First-principles data

At the MS1 level, cubic Na2TaBiO6 in Fm-3m, cubic shows a volume of 13.2 Å³ per atom.
At the PET-OMat-S (machine-learned potential) level, cubic ScCuNiSn in F-43m, cubic shows a volume of 15.8 Å³ per atom.
At the rSCAN level, orthorhombic Y4NS3 in Cmmm, orthorhombic shows a volume of 19.5 Å³ per atom.
At the r²SCAN+D3(BJ)-ATM level, monoclinic Rb2Li2ThO4 in C2/m, monoclinic (+1.5% biaxial strain in the (010) plane) shows a volume of 16.3 Å³ per atom.
According to PET-OMat-S (machine-learned potential), rhombohedral Pb2Cd2S3Te in R3m, rhombohedral has a volume of 32.6 Å³ per atom.
At the DFT (r2SCAN) level, Ba2Bi2O2S3 in C2/m (-0.75% biaxial strain in the (100) plane) shows a volume of 24.7 Å³ per atom.
At the GFN1-xTB (tight binding) level, trigonal In2GaN3 in P-3m1, trigonal (-0.75% uniaxial strain along [0001]) shows a volume of 13.0 Å³ per atom.
At the r²SCAN+rVV10 level, rhombohedral ScGaN2 in R-3m, rhombohedral (+2% uniaxial strain along [0001]) shows a volume of 10.5 Å³ per atom.
At the DFT (LDA) level, SrRu2GaAs in I4mm shows a volume of 18.3 Å³ per atom.
According to r²SCAN+SOC, monoclinic Lu2CuAl3 in Cm, monoclinic has a volume of 19.0 Å³ per atom.
When unstrained TiSi2 (Fddd) is measured, the volume is 14.14 Å³/atom (diffraction). At the DFT (r2SCAN) level, C54-TiSi2 (-1% biaxial strain in the (010) plane) shows a volume of 13.7 Å³ per atom.
In experiments on Fe3Pt (Pm-3m), the volume is 12.97 Å³/atom (diffraction). At the DFT (LDA) level, L12 Fe3Pt in Pm-3m (remark: doubtful) shows a volume of 11.0 Å³ per atom.